| crystal | symmetry | case | method | volume [Å³/atom] | lab value |
|---|---|---|---|---|---|
| SnWO5 | I4mm | at 9 GPa | SevenNet-l3i5 (machine-learned potential) | 17 | - |
| beta-silicon nitride | P6₃/m | - | PET-OMAD-S (machine-learned potential) | 10 | volume = 10.40 Å³/atom (295 K, diffraction) |
| trigonal Y₃Al₂BN₆ | P3m1 | - | PET-MAD-S 1.6 (machine-learned potential) | 14 | - |
| TiP-type zirconium monoarsenide | - | relaxed from P63/mmc | GGA-PBE | 21 | volume = 20.16 Å³/atom (diffraction) |
| TiTaGe2Si2 | C2 | - | GGA-PBE | 15 | - |
| L10 NiZn | - | -0.8% isotropic strain within the (001) plane | GGA-PBE | 12 | unstrained NiZn (P4/mmm): volume = 12.19 Å³/atom (diffraction) |
| hexagonal AlB₂N₃ | P6₃mc | -0.5% isotropic strain within the (0001) plane | GGA-PBEsol | 7 | - |
| InAlS3 | P63/mmc | - | GGA-PBEsol | 20 | - |
| Pt3PdSi4 | Pm | -2.4% biaxial strain in the (001) plane | PET-OMat-S (machine-learned potential) | 15 | - |
| TaNb3 | Fm-3m | -2% biaxial strain in the (001) plane | PET-OMAD-S (machine-learned potential) | 17 | - |
| NbMo3Se8 | Pmm2 | -2.25% biaxial strain in the (001) plane | r²SCAN+D3(BJ) | 20 | - |
| tetragonal TaW₄GeSi₉ | I4mm | - | GGA-PBE | 14 | - |